First-principles data

DFT-PBEsol run on tungsten mononitride in P6_3mc finished: cell parameter a = 2.887 Å, c-axis lattice parameter = 6.399 Å, calculated density = 14.23 g/cm3, avg. NN distance rNN = 1.987 Å, minimum distance from W to any other atom = 1.987 Å; vs experiment: WN (phase not stated): density 15940 kg/m³
DFT-PBEsol run on BaY2Zr in P-6m2, -0.5% uniaxial strain along [1-100] finished: cell parameter a = 3.519 Å, c-axis lattice parameter = 11.81 Å, calculated density = 5.308 g/cm3, avg. NN distance rNN = 3.324 Å, shortest Ba–X distance (X in the first shell) = 3.519 Å, longest center-to-vertex distance in the Ba coordination polyhedron = 3.928 Å
DFT-r2SCAN run on HfTiSi2O8 in P2 finished: cell parameter a = 5.207 Å, unit cell dimension b = 5.249 Å, c-axis lattice parameter = 5.228 Å, calculated density = 5.433 g/cm3, avg. NN distance rNN = 1.808 Å, conventional-cell β = 118.6 degrees
DFT-r2SCAN run on Mo2N6TaW3 in P3m1, +1.6% biaxial strain in the (0001) plane finished: cell parameter a = 2.925 Å, c-axis lattice parameter = 17.07 Å, calculated density = 13.24 g/cm3, avg. NN distance rNN = 2.191 Å, shortest Mo–X distance (X in the first shell) = 2.220 Å, longest center-to-vertex distance in the Mo coordination polyhedron = 2.249 Å
DFT (LDA) run on Cu3Au-type Ag3In finished: cell parameter a = 4.090 Å, calculated density = 10.64 g/cm3, avg. NN distance rNN = 2.892 Å; vs experiment: a = 4.144 Å (diffraction)
DFT-PBEsol run on PZT 50/50 in P4/mmm, at 3 GPa finished: cell parameter a = 4.032 Å, c-axis lattice parameter = 7.981 Å, calculated density = 8.311 g/cm3, avg. NN distance rNN = 2.129 Å, shortest O–X distance (X in the first shell) = 1.896 Å, longest center-to-vertex distance in the O coordination polyhedron = 2.094 Å
DFT-PBEsol run on Cd2Mn2SeTe3 in Cm finished: cell parameter a = 14.55 Å, unit cell dimension b = 4.441 Å, c-axis lattice parameter = 7.677 Å, calculated density = 5.417 g/cm3, avg. NN distance rNN = 2.627 Å, conventional-cell β = 100.3 degrees
DFT-r2SCAN run on alpha-lithium oxide, at 4.5 GPa finished: cell parameter a = 4.506 Å, calculated density = 2.168 g/cm3, avg. NN distance rNN = 1.951 Å, shortest Li–X distance (X in the first shell) = 1.951 Å, longest center-to-vertex distance in the Li coordination polyhedron = 1.951 Å, ΔV/V = -4.273 %; vs experiment: Li2O (fluorite, Fm-3m) at ambient pressure: a = 4.62 Å (X-ray diffraction), density 2.01 g/cm³ (X-ray)
DFT-PBE run on LiMnAsO4 in I-4, -0.8% uniaxial strain along [001] finished: cell parameter a = 4.996 Å, c-axis lattice parameter = 7.888 Å, calculated density = 3.387 g/cm3, avg. NN distance rNN = 1.819 Å, shortest O–X distance (X in the first shell) = 1.727 Å, longest center-to-vertex distance in the O coordination polyhedron = 1.727 Å
DFT-PBEsol run on AgAl2Co in P4/mmm, -2% biaxial strain in the (001) plane finished: cell parameter a = 2.793 Å, c-axis lattice parameter = 6.920 Å, calculated density = 6.791 g/cm3, avg. NN distance rNN = 2.525 Å, shortest Co–X distance (X in the first shell) = 2.435 Å, longest center-to-vertex distance in the Co coordination polyhedron = 2.435 Å
DFT-PBEsol run on Al2LuO6Y in P4/mmm, at 1.5 GPa finished: cell parameter a = 3.666 Å, c-axis lattice parameter = 7.331 Å, calculated density = 6.975 g/cm3, avg. NN distance rNN = 1.983 Å, shortest O–X distance (X in the first shell) = 1.827 Å, longest center-to-vertex distance in the O coordination polyhedron = 1.839 Å
DFT-PBE run on CrIn4Sr in Cmcm finished: cell parameter a = 4.735 Å, unit cell dimension b = 17.78 Å, c-axis lattice parameter = 7.526 Å
PBE+U run on Bi2Cr2Cu2O9 in P2_1/c finished: cell parameter a = 5.957 Å, unit cell dimension b = 9.333 Å, c-axis lattice parameter = 7.999 Å, conventional-cell β = 90.50 degrees
DFT-PBE run on MoN2W in P-3m1, +2.4% biaxial strain in the (0001) plane finished: cell parameter a = 2.927 Å, c-axis lattice parameter = 5.665 Å, calculated density = 12.16 g/cm3, avg. NN distance rNN = 2.200 Å, shortest Mo–X distance (X in the first shell) = 2.214 Å, longest center-to-vertex distance in the Mo coordination polyhedron = 2.214 Å
DFT-PBEsol run on Co4Fe2MnNi5 in Pmmm finished: cell parameter a = 3.494 Å, unit cell dimension b = 3.496 Å, c-axis lattice parameter = 10.38 Å, calculated density = 9.117 g/cm3, avg. NN distance rNN = 2.450 Å
PBE+U run on BCaFeO4 in Ccc2 finished: cell parameter a = 8.511 Å, unit cell dimension b = 15.64 Å, c-axis lattice parameter = 5.935 Å
DFT-PBE run on tetragonal AsCuMn, +1.5% biaxial strain in the (001) plane finished: cell parameter a = 3.739 Å, c-axis lattice parameter = 6.350 Å, calculated density = 7.235 g/cm3, avg. NN distance rNN = 2.465 Å, shortest Mn–X distance (X in the first shell) = 2.427 Å, longest center-to-vertex distance in the Mn coordination polyhedron = 2.889 Å; vs experiment: AsCuMn (P4/nmm): a = 3.82, c = 6.318 Å (film, X-ray diffraction)
r2SCAN+D3(BJ) run on MoSe4W in P-6m2 finished: cell parameter a = 3.301 Å, c-axis lattice parameter = 13.04 Å, calculated density = 8.041 g/cm3, avg. NN distance rNN = 2.528 Å, shortest W–X distance (X in the first shell) = 2.531 Å, longest center-to-vertex distance in the W coordination polyhedron = 2.531 Å
DFT-PBEsol run on GeBiSbS4, sheet finished: cell parameter a = 3.880 Å, avg. NN distance rNN = 2.682 Å, height difference Δz between the highest and lowest atoms = 9.634 Å, shortest S–X distance (X in the first shell) = 2.649 Å, longest center-to-vertex distance in the S coordination polyhedron = 2.950 Å
DFT-PBE run on nickel monosilicide in Pmmn finished: cell parameter a = 3.032 Å, unit cell dimension b = 3.271 Å, c-axis lattice parameter = 4.720 Å, calculated density = 6.157 g/cm3, avg. NN distance rNN = 2.356 Å, shortest Ni–X distance (X in the first shell) = 2.356 Å; vs experiment: a = 3.027 Å (powder XRD, on the paper's own axes); NiSi (B31 (MnP type), Pnma): density 5.86 g/cm³
DFT-PBEsol run on PdSe6Ta2, freestanding sheet, +0.8% uniaxial strain in its plane, at right angles to a shortest lattice vector finished: cell parameter a = 3.344 Å, unit cell dimension b = 18.90 Å, avg. NN distance rNN = 2.521 Å, height difference Δz between the highest and lowest atoms = 3.888 Å, shortest Pd–X distance (X in the first shell) = 2.453 Å, longest center-to-vertex distance in the Pd coordination polyhedron = 2.453 Å
DFT-PBEsol run on weberite-type O7TaY3 in C222_1, -1% uniaxial strain along [010] finished: cell parameter a = 7.486 Å, unit cell dimension b = 10.33 Å, c-axis lattice parameter = 7.418 Å, calculated density = 6.478 g/cm3, avg. NN distance rNN = 2.086 Å, shortest Ta–X distance (X in the first shell) = 1.926 Å; vs experiment: O7TaY3 (C2221): a = 7.424, b = 10.476, c = 7.452 Å (diffraction, on the paper's own axes)
DFT-PBE run on HfO8Ti3 in Cm, -0.5% biaxial strain in the (100) plane finished: cell parameter a = 12.57 Å, unit cell dimension b = 3.807 Å, c-axis lattice parameter = 6.685 Å, calculated density = 4.874 g/cm3, avg. NN distance rNN = 1.879 Å, shortest Hf–X distance (X in the first shell) = 1.949 Å
DFT-PBEsol run on AlAsB2P2 in I-4m2 finished: cell parameter a = 3.439 Å, c-axis lattice parameter = 15.21 Å, calculated density = 3.425 g/cm3, avg. NN distance rNN = 2.082 Å